Calculated properties

Q: What does SevenNet-l3i5 (machine-learned potential) give for Pb3ZrHf2O9 [Pmm2]?
A: The formation energy is -2.52 eV per atom.

Q: What does DFT-LDA give for cubic perovskite PbHfO3?
A: The calculated smallest direct gap is 2.389 eV.
Experiment gives PbHfO3 (perovskite, Pbam) a band gap of 3.4 eV (optical measurement).

Task: estimate the DFT-LDA result for a two-dimensional crystal of SnS (-1.5% equibiaxial in-plane strain).
Answer: energy relative to the unstrained cell 2.264 meV/atom and mean in-plane stress, positive in tension -0.584 N/m

Task: estimate the PET-OMat-S (machine-learned potential) result for BaCr2Sb2S [P4/mmm].
Answer: formation energy -0.48 eV per atom

Task: estimate the r2SCAN+rVV10 result for CsCl-type RuAl.
Answer: density of states within about 0.2 eV of the Fermi level 0.753 states/eV per atom, mean Fermi velocity 5.844 10⁵ m/s, shear modulus (Hill average) 120.9 GPa, Young's modulus (Hill average) 308.2 GPa, elastic constant C11 356.8 GPa and elastic constant C12 164.4 GPa
As measured, it has a shear modulus of 106 GPa (polycrystal, experimental column of Table 8) and a Young's modulus of 267 GPa.

Task: estimate the PBE+D3(BJ) result for CuBi2 [I4/mmm].
Answer: volume 23.9 Å³ per atom

Task: estimate the LAK result for a two-dimensional crystal of Sc2SSeTe (remark: doubtful).
Answer: electron affinity 4.37 eV

Q: What does DFT (PBEsol) give for ordered Ga1.5Al0.5Se3 [R3]?
A: The shear modulus (Hill average) is 24.29 GPa, the Young's modulus (Hill average) is 65.80 GPa, the elastic constant C11 is 122.4 GPa, the elastic constant C12 is 65.91 GPa, the elastic constant C13 is 44.55 GPa and the elastic constant C33 is 125.2 GPa.

Q: What does PET-MAD-S 1.6 (machine-learned potential) give for Zn3O4 [Fd-3m]?
A: The lowest optical phonon at the zone centre (negative if imaginary) is 132.8 cm⁻¹.

Task: estimate the DFT-LDA result for Sc3GaO6 [R32] (R32 ordered phase, 38% dissimilar pairs).
Answer: formation energy -3.49 eV per atom

Q: What does DFT-LDA give for NaCl-type GaN?
A: The volume is 9.3 Å³ per atom.
In experiments on GaN (P63mc), the volume is 11.52 Å³/atom (diffraction).

Q: What does DFT-LDA give for YFe6Ga6 [Immm] (in the unit cell of HfFe6Ga6)?
A: The calculated band gap is 0.00 eV.

Task: estimate the DFT (PBEsol) result for MnFeAs [P4/nmm] (+1.5% biaxial strain in the (001) plane, other dimensions held).
Answer: mean distance to the nearest neighbour 2.385 Å, shortest distance from Fe to its first shell of neighbours 2.350 Å and longest distance from Fe to its first shell of neighbours 2.636 Å

Q: What does PBE+D3(BJ) give for W3TaSe3Te5 [Pm]?
A: The formation energy is -0.29 eV per atom.

Q: What does DFT (PBEsol) give for AgBiSeTe [R3m] (biaxially strained by -2.4% in the (11-20) plane)?
A: The lattice constant c is 18.59 Å, the density is 7.003 g/cm³, the mean distance to the nearest neighbour is 2.752 Å, the shortest distance from Te to its first shell of neighbours is 2.785 Å, the longest distance from Te to its first shell of neighbours is 2.832 Å and the strain normal to the (11-20) plane is 2.539 %.

Q: What does DFT (PBE) give for Cd3SSeTe [P3m1] (remark: doubtful)?
A: The elastic constant C44 is 12.19 GPa, the Poisson's ratio (Hill average) is 0.363, the longitudinal speed of sound in a polycrystal is 3.389 km/s, the transverse speed of sound in a polycrystal is 1.573 km/s and the elastic Debye temperature is 168.7 K.

Task: estimate the DFT (PBEsol) result for MnZn3 [P-6m2] (remark: not the ground state).
Answer: volume 13.0 Å³ per atom
As measured, MnZn3 (Pm-3m) has a volume of 14.38 Å³/atom (diffraction).

Q: What does DFT (PBEsol) give for TaMoC2 [Pmm2]?
A: The volume is 10.7 Å³ per atom.

Q: What does DFT (PBE) give for VMn12Fe10B6 [F-43m]?
A: The formation energy is -0.21 eV per atom.

Q: What does mBJ give for MgSnZn2O4 [P-42m] (-1.6% uniaxial strain parallel to [001]) (remark: doubtful)?
A: The hole mass (harmonic mean over directions) is 1.974 m_e.

Task: estimate the rVV10 result for TaWTe4 [P-6m2].
Answer: formation energy -0.10 eV per atom

Q: What does DFT (PBEsol) give for a two-dimensional crystal of ordered Ta0.5Nb0.5Te2?
A: The work function is 4.99 eV.

Task: estimate the DFT (PBEsol) result for Al4Zr2C5 [R-3m] (biaxially strained by -1.5% in the (0001) plane).
Answer: density of states within about 0.4 eV of the Fermi level 0.175 states/eV per atom, energy relative to the unstrained cell 8.202 meV/atom and mean in-plane stress, positive in tension -7.483 GPa

Q: What does DFT (PBEsol) give for GaAl2PAs2 [P3m1] (at 1.5 GPa)?
A: The volume is 21.6 Å³ per atom.

Task: estimate the DFT (PBEsol) result for CaSnO3 [Pm-3m] (in the unit cell of CaTiO3).
Answer: lowest optical phonon at the zone centre (negative if imaginary) -106.9 cm⁻¹

Task: estimate the DFT (PBE) result for Y4PO4Cl [C2/m].
Answer: formation energy -2.96 eV per atom

Task: estimate the DFT (PBEsol) result for MnCoNi2 [Pmmm].
Answer: formation energy 0.00 eV per atom

Task: estimate the DFT (PBEsol) result for ordered Ga0.5Al0.5Sb [R3m] (-2.25% uniaxial strain parallel to [0001]) (remark: without LO-TO splitting).
Answer: highest zone-center phonon 325 cm⁻¹

Q: What does MACE-MPA-0+D3(BJ) (machine-learned potential) give for ordered Mg0.5Zn0.5O [R-3m] (R-3m ordered phase, 12% dissimilar pairs)?
A: The volume is 9.7 Å³ per atom.

Task: estimate the DFT (r2SCAN) result for LiCaAlP2 [Pmmm] (remark: doubtful: it includes the strain energy of another functional's geometry).
Answer: formation energy -0.32 eV per atom

Task: estimate the DFT (PBEsol) result for LaLuTa2O8 [C2] (biaxially strained by -1.2% in the (100) plane).
Answer: energy relative to the unstrained cell 3.487 meV/atom and mean in-plane stress, positive in tension -3.547 GPa

Task: estimate the DFT (PBEsol) result for NaTi2CAs [P4mm] (remark: without LO-TO splitting).
Answer: highest zone-center phonon 595 cm⁻¹